Calculated properties

Calculations on ScMnSi [#62] with DFT-PBEsol yield a V/N of 15.0 Å^3/atom.
With PBEsol+SOC, we obtain for Ga3Al3P4As2 [P3m1] a C13 of 40.33 GPa, a C33 of 161.1 GPa, a C44 of 40.67 GPa, a ν_VRH of 0.258, a Vickers hardness H_V from an empirical formula of 7.001 GPa and an isotropic aggregate V_P of 6.195 km s⁻¹.
Calculations on KBiSSe [P2/m] with PET-OMAD-S+D3(BJ) (machine-learned potential) yield a V/N of 26.9 Å^3/atom.
With MACE-MPA-0+D3(BJ) (machine-learned potential), we obtain for C6NH6Br3 [P21/m] a V/N of 14.6 Å^3/atom. As measured, it has a volume of 14.00 Å³/atom (133 K, diffraction).